DFT results

formula  symmetry  case  functional  remark  highest-frequency Γ mode without LO–TO splitting [cm^-1]  measured
AlTaSeCl<sub>4</sub>  No. 5  on the lattice of TaGaSeCl4  DFT (r2SCAN)  without LO-TO splitting  354  -
AlB<sub>4</sub>P<sub>3</sub>As<sub>2</sub>  No. 160  at 1.5 GPa  DFT (r2SCAN)  without LO-TO splitting  777  -
RhMn<sub>2</sub>B<sub>2</sub>  No. 65  +3% shear strain between [010] and [001]  DFT-PBEsol  without LO-TO splitting  783  -
SiGe  P-6m2  +1.2% shear strain between [0001] and [11-20]  DFT-PBEsol  without LO-TO splitting  461  Si0.5Ge0.5 (diamond-type random alloy, Fd-3m): highest zone-centre phonon 490 cm⁻¹ (film, 300 K, Raman scattering)
Ga<sub>4</sub>P<sub>2</sub>AsSb  No. 156  -  DFT (r2SCAN)  without LO-TO splitting  367  -
Co<sub>3</sub>V<sub>2</sub>  No. 139  -  DFT (r2SCAN)  without LO-TO splitting  293  -
TiZrGe  I4/mmm  -  MACE-MPA-0 (machine-learned potential)  without LO-TO splitting  235  -
Nb<sub>4</sub>AsP<sub>3</sub>  No. 5  -  HSE12s  without LO-TO splitting  409  -